## GeN<sub>4</sub>Si<sub>2</sub> (P2<sub>1</sub>/m, No. 11), uniaxially strained by +1% along [010]
DFT-PBE results
hole eff. mass (directional harmonic avg.): 1.064 m_0

## MoSe<sub>3</sub>TeW (P3m1, No. 156), uniaxially strained by -1.5% along [1-100]
rev-vdW-DF2 results
energy relative to the unstrained structure: 2.601 meV per atom
axial stress under uniaxial loading (tensile positive): -2.509 GPa

## beta-quartz O<sub>2</sub>Si, +1.5% (0001) biaxial strain
Tersoff (force field) results
mean atomic volume: 14.4 Å3/atom
experimental value: unstrained O2Si (P6222): volume 13.23 Å³/atom (diffraction)

## IrPdSi<sub>2</sub> (Pmm2, No. 25), same cell size and shape as IrNiSi<sub>2</sub>
DFT-PBEsol results
mean nearest-neighbour distance: 2.382 angstrom
average distance from the Pd site to its 12 nearest neighbors: 2.644 angstrom